DFT results

DFT (r2SCAN) run on Co3Ru3WTi in P-4m2, +2% biaxial strain parallel to (100), zero out-of-plane strain finished: DOS within ~0.2 eV of E_F = 1.090 states/eV per atom, E(ε) − E(0) = 17.70 meV per atom, mean biaxial stress (tension positive) = 10.94 GPa
DFT (r2SCAN) run on orthorhombic SnS in Pnma, biaxially strained by +1.6% in the (001) plane (remark: doubtful) finished: m_e* = 0.26 m_e [observed: unstrained SnS (orthorhombic, Pnma): electron mass 0.45 m_e (density-of-states)]
hybrid DFT (HSE06) run on GaCuO2 in Pna21, biaxially strained by -1.6% in the (010) plane finished: calculated direct band gap = 1.110 eV, E(ε) − E(0) = 2.154 meV per atom, mean biaxial stress (tension positive) = -1.957 GPa [observed: unstrained GaCuO2 (Pna21): band gap 1.47 eV (powder, diffuse reflectance absorption edge)]
rVV10 run on SiH4 in I-43m, biaxially strained by -0.8% in the (111) plane (remark: doubtful) finished: m_e* = 0.85 m_e